Computed values

formula; space group; case; measured; method; calculated smallest direct gap [eV]
Cu2ZnSiS4; Pc; -1.5% uniaxial strain along [100], other dimensions held; unstrained Cu2ZnSiS4 (wurtz-stannite, Pmn21): smallest direct gap = 3.32 eV (300 K); HSE; 3.220
orthorhombic Ba₂WO₅; Pnma; -; band gap = 3.9 eV (powder, UV-vis diffuse reflectance); HSE; 4.366
orthorhombic Cu₂HgGeSe₂Te₂; Amm2; -; -; HSE; 0.158
trigonal SnPtS₄; P-3m1; -; -; LDA; 1.239